GGA-PBEsol predicts that Cu3 K1 S2 (space group C2/m, no. 12) has a lattice constant a of 14.37 Å, a lattice constant b of 3.828 Å, a lattice constant c of 8.157 Å, a density of 4.726 g/cm³, a mean distance to the nearest neighbour of 2.401 Å and a β of the conventional cell of 113.0 °. In experiments on Cu3 K1 S2 (C2/m), a = 14.773, b = 3.946, c = 8.182 Å (single crystal, X-ray diffraction, on the paper's own axes) and the density is 4.46 g/cm³ (CsAg3S2 type, X-ray density, X-ray diffraction). GGA-PBE predicts that Mo1 N2 W1 (space group P3m1, no. 156) (-1.2% biaxial strain in the (0001) plane) has a lattice constant a of 2.900 Å, a lattice constant c of 19.23 Å, a density of 10.95 g/cm³, a mean distance to the nearest neighbour of 1.999 Å, a shortest distance from Mo to its first shell of neighbours of 1.988 Å and a longest distance from Mo to its first shell of neighbours of 2.058 Å. GGA-PBE predicts that Al3 Au2 Ga1 (space group Pmmm, no. 47) has a lattice constant a of 3.675 Å, a lattice constant b of 4.025 Å, a lattice constant c of 7.862 Å, a density of 7.776 g/cm³, a mean distance to the nearest neighbour of 2.701 Å and a shortest distance from Al to its first shell of neighbours of 2.686 Å. rVV10 predicts that Ga2 N1 P1 (space group P3̄m1, no. 164) has a lattice constant a of 3.265 Å, a lattice constant c of 15.80 Å, a density of 4.199 g/cm³, a mean distance to the nearest neighbour of 2.160 Å, a shortest distance from N to its first shell of neighbours of 1.885 Å and a longest distance from N to its first shell of neighbours of 1.885 Å. r²SCAN gives Nb1 Si4 Ta3 (space group Pmmm, no. 47) a lattice constant a of 3.556 Å, a lattice constant b of 3.723 Å, a lattice constant c of 9.482 Å, a density of 9.896 g/cm³ and a mean distance to the nearest neighbour of 2.586 Å. GGA-PBE predicts that Ag1 Na1 O1 (space group I4/mmm, no. 139) (+2% uniaxial strain along [001]) has a lattice constant a of 9.524 Å, a lattice constant c of 4.787 Å, a density of 4.493 g/cm³, a mean distance to the nearest neighbour of 2.181 Å, a shortest distance from Na to its first shell of neighbours of 2.383 Å and a longest distance from Na to its first shell of neighbours of 2.410 Å. In experiments on unstrained Ag1 Na1 O1 (I4/mmm), a = 9.52, c = 4.617 Å. GGA-PBE gives Mg1 O8 Ta2 Zr1 (space group Cm, no. 8) (+3% biaxial strain in the (001) plane) a lattice constant a of 16.39 Å, a lattice constant b of 3.851 Å, a lattice constant c of 5.166 Å, a density of 6.170 g/cm³, a mean distance to the nearest neighbour of 1.963 Å and a shortest distance from Mg to its first shell of neighbours of 2.069 Å. PBE+D3(BJ) predicts that tetradymite-type Sb₂SeTe₂ has a lattice constant a of 4.188 Å, a lattice constant c of 29.31 Å, a density of 6.465 g/cm³, a mean distance to the nearest neighbour of 2.987 Å, a shortest distance from Sb to its first shell of neighbours of 2.985 Å and a longest distance from Sb to its first shell of neighbours of 2.994 Å. Experiment gives it a = 4.188, c = 29.937 Å (tetradymite type). DFT-LDA gives Rh (space group Fm3̄m, no. 225) a lattice constant a of 3.760 Å, a density of 12.86 g/cm³ and a mean distance to the nearest neighbour of 2.659 Å. As measured, Rh (Fm-3m) has a = 3.803 Å (fcc) and a density of 12.44 g/cm³ (298 K). r2SCAN+rVV10 gives GeSi3C4 (space group Pmm2) (-2% biaxial strain in the (001) plane) a lattice constant a of 2.550 Å, a lattice constant b of 2.796 Å, a lattice constant c of 12.23 Å, a density of 3.904 g/cm³, a mean distance to the nearest neighbour of 1.855 Å and a shortest distance from C to its first shell of neighbours of 1.534 Å. PBE+U gives Au2 Gd2 Ir15 (space group R3̄m, no. 166) a lattice constant a of 9.176 Å and a lattice constant c of 13.14 Å. GGA-PBE gives Al1 As1 B1 N1 (space group P3m1, no. 156) (at 5 GPa) a lattice constant a of 3.236 Å, a lattice constant c of 5.400 Å, a density of 4.297 g/cm³, a mean distance to the nearest neighbour of 1.789 Å and a mean distance from the As site to its 3 nearest neighbours of 2.049 Å. GGA-PBEsol predicts that Mg1 S3 Se1 Zn3 (space group R3m, no. 160) (+1% uniaxial strain along [1-100]) has a lattice constant a of 3.912 Å, a lattice constant c of 38.10 Å, a density of 3.930 g/cm³, a mean distance to the nearest neighbour of 2.353 Å, a shortest distance from Se to its first shell of neighbours of 2.413 Å and a longest distance from Se to its first shell of neighbours of 2.439 Å. GGA-PBE gives TiPtSi2 (space group Pmn21) (+1% biaxial strain in the (001) plane) a lattice constant a of 3.603 Å, a lattice constant b of 5.574 Å, a lattice constant c of 6.256 Å, a density of 7.907 g/cm³, a mean distance to the nearest neighbour of 2.530 Å and a shortest distance from Si to its first shell of neighbours of 2.509 Å. rev-vdW-DF2 gives S2 Se2 Sn1 W1 (space group P3m1, no. 156) a lattice constant a of 3.425 Å, a lattice constant c of 12.71 Å, a density of 6.749 g/cm³ and a mean distance to the nearest neighbour of 2.567 Å. GGA-PBE predicts that B2 Cr1 Fe1 (space group I4₁md, no. 109) (-1% uniaxial strain along [110]) has a lattice constant a of 2.916 Å, a lattice constant c of 15.41 Å, a density of 6.564 g/cm³, a mean distance to the nearest neighbour of 1.962 Å, a shortest distance from Fe to its first shell of neighbours of 2.129 Å and a longest distance from Fe to its first shell of neighbours of 2.233 Å. GGA-PBE predicts that alpha-CdSO4 (space group Pmn21) has a lattice constant a of 6.586 Å, a lattice constant b of 4.860 Å, a lattice constant c of 4.888 Å, a density of 4.426 g/cm³ and a mean distance to the nearest neighbour of 1.622 Å. As measured, CdSO4 (Pmn21) has a = 6.558, b = 4.698, c = 4.719 Å (diffraction, on the paper's own axes) and a density of 4.691 g/cm³ (given as specific gravity). GGA-PBEsol gives YFe5 (space group P6/mmm) (-1% biaxial strain in the (0001) plane) a lattice constant a of 4.848 Å, a lattice constant c of 3.903 Å, a density of 7.694 g/cm³, a mean distance to the nearest neighbour of 2.468 Å, a shortest distance from Fe to its first shell of neighbours of 2.402 Å and a longest distance from Fe to its first shell of neighbours of 2.424 Å. Experiment gives unstrained YFe5 (P6/mmm) a = 4.87, c = 4.06 Å (diffraction). GGA-PBEsol gives klockmannite CuSe (-1% uniaxial strain along [0001]) a lattice constant a of 3.974 Å, a lattice constant c of 17.03 Å, a density of 6.096 g/cm³, a mean distance to the nearest neighbour of 2.351 Å, a shortest distance from Cu to its first shell of neighbours of 2.294 Å and a longest distance from Cu to its first shell of neighbours of 2.429 Å. Measurements on unstrained CuSe (klockmannite, approximately B18 type, P63/mmc) find a = 3.94, c = 17.25 Å (subcell; superstructure a'=12a). Measurements on unstrained CuSe (α, klockmannite, P63/mmc) find a density of 6.03 g/cm³ (directly measured density). r²SCAN gives La2 O7 Si2 (space group P2₁/m, no. 11) (+1.5% biaxial strain in the (001) plane) a lattice constant a of 5.207 Å, a lattice constant b of 8.806 Å, a lattice constant c of 7.512 Å, a density of 4.460 g/cm³, a mean distance to the nearest neighbour of 1.759 Å and a shortest distance from Si to its first shell of neighbours of 1.609 Å. As measured, unstrained La2 O7 Si2 (monoclinic, P21/c) has a density of 4.85 g/cm³. rev-vdW-DF2 predicts that C3 Si2 Sn1 (space group Imm2, no. 44) has a lattice constant a of 2.810 Å, a lattice constant b of 3.135 Å, a lattice constant c of 19.45 Å, a density of 4.088 g/cm³ and a mean distance to the nearest neighbour of 1.836 Å. GGA-PBEsol predicts that As2 Mg4 Se1 (space group P6̄m2, no. 187) has a lattice constant a of 4.501 Å, a lattice constant c of 10.80 Å, a density of 2.857 g/cm³ and a mean distance to the nearest neighbour of 2.540 Å. GGA-PBE gives Ba3 Hf3 Mg2 Sb10 (space group Amm2, no. 38) a lattice constant a of 6.563 Å, a lattice constant b of 16.60 Å, a lattice constant c of 9.359 Å, a density of 7.210 g/cm³ and a mean distance to the nearest neighbour of 3.004 Å. DFT-LDA predicts that Mg3ZnO4 (space group R-3m) has a lattice constant a of 2.956 Å, a lattice constant c of 28.86 Å, a density of 4.615 g/cm³, a mean distance to the nearest neighbour of 2.081 Å and a shortest distance from Zn to another atom of 2.109 Å. r²SCAN predicts that Pt6Si5 (space group P21/m) (-3% uniaxial strain along [010]) has a lattice constant a of 6.270 Å, a lattice constant b of 3.423 Å, a lattice constant c of 15.57 Å, a density of 13.05 g/cm³, a mean distance to the nearest neighbour of 2.396 Å and a shortest distance from Pt to its first shell of neighbours of 2.339 Å. When unstrained Pt6Si5 (P21/m) is measured, the density is 13.373 g/cm³ (X-ray). r²SCAN predicts that SnGeSi6 (space group Amm2) (+0.8% uniaxial strain along [010]) has a lattice constant a of 3.958 Å, a lattice constant b of 7.995 Å, a lattice constant c of 11.20 Å, a density of 3.373 g/cm³, a mean distance to the nearest neighbour of 2.399 Å and a shortest distance from Sn to its first shell of neighbours of 2.518 Å. GGA-PBEsol gives C1 I5 La3 (space group P1̄, no. 2) a lattice constant a of 7.898 Å, a lattice constant b of 9.588 Å, a lattice constant c of 9.703 Å, a density of 5.340 g/cm³ and a mean distance to the nearest neighbour of 2.771 Å. Measurements on it find a = 7.955 Å (diffraction, on the paper's own axes). GGA-PBEsol gives Co2Ni6Si3Ge (space group P3m1) (at 10 GPa) a lattice constant a of 3.840 Å, a lattice constant c of 9.695 Å, a density of 8.410 g/cm³, a mean distance to the nearest neighbour of 2.280 Å, a shortest distance from Si to its first shell of neighbours of 2.219 Å and a longest distance from Si to its first shell of neighbours of 2.556 Å. r²SCAN predicts that N6 Nb1 Ti5 (space group P3̄m1, no. 164) (+1.5% uniaxial strain along [1-100]) has a lattice constant a of 3.041 Å, a lattice constant c of 14.82 Å, a density of 5.878 g/cm³, a mean distance to the nearest neighbour of 2.125 Å, a shortest distance from Ti to its first shell of neighbours of 2.106 Å and a longest distance from Ti to its first shell of neighbours of 2.146 Å. PBE+U gives Eu2Fe12Co5 (space group R-3m) a lattice constant a of 8.568 Å and a lattice constant c of 12.40 Å. GGA-PBEsol gives Hf1 O4 Ti1 (space group C2, no. 5) (-2% biaxial strain in the (001) plane) a lattice constant a of 5.378 Å, a lattice constant b of 5.384 Å, a lattice constant c of 5.800 Å, a density of 6.484 g/cm³, a mean distance to the nearest neighbour of 1.965 Å and a shortest distance from Ti to its first shell of neighbours of 1.946 Å. Experiment gives unstrained Hf1 O4 Ti1 (Pbcn) a density of 7.21 g/cm³. rVV10 gives Ge2 Mg1 O5 Pb1 (space group P3m1, no. 156) a lattice constant a of 3.359 Å, a lattice constant c of 13.91 Å, a density of 5.579 g/cm³, a mean distance to the nearest neighbour of 2.121 Å, a shortest distance from Mg to its first shell of neighbours of 1.939 Å and a longest distance from Mg to its first shell of neighbours of 1.939 Å.